Compound  Symmetry  Case  Functional  Remark  Result  expt.
ZrS3 (zirconium trisulfide)  P2_1/m  +2.25% axial strain in the [100] direction  rev-vdW-DF2  without LO-TO splitting  highest-frequency Γ mode without LO–TO splitting 506 cm^-1  unstrained ZrS3 (P21/m): highest zone-centre phonon 530 cm⁻¹ (Raman)
wurtzite zinc(II) oxide  P6_3mc  -  PET-OMat-S (machine-learned potential)  without LO-TO splitting  highest-frequency Γ mode without LO–TO splitting 512 cm^-1  highest zone-centre phonon 551.7 cm⁻¹ (single crystal, 10 K, inelastic neutron scattering)
TiSiC2  P6_3mc  -  GLLB-SC  -  electron band mass 0.48 mₑ  -
BaCd3Se4  P6_3/mmc  -  r2SCAN+D4  doubtful: it includes the strain energy of another functional's geometry  E_f -1.0 eV per atom  -
SnPb3F4Br4  Cm  +0.8% uniaxial strain along [010]  MS0  -  calculated minimum vertical band gap 2.703 eV  -
ordered Cs0.5K0.5HS  Pm  biaxially strained by +2% in the (100) plane  hybrid DFT (HSE06)  -  calculated band gap 4.0 eV  -
CrMn2Ni  P4/mmm  +1.5% axial strain in the [100] direction  MEAM (force field)  -  energy difference ΔE with respect to the unstrained lattice -0.280 meV atom⁻¹; uniaxial normal stress (compression negative) -0.573 GPa  -
ZrHf2Mo  P4/mmm  -  DFT (PBEsol)  without LO-TO splitting  highest-frequency Γ mode without LO–TO splitting 172 cm^-1  -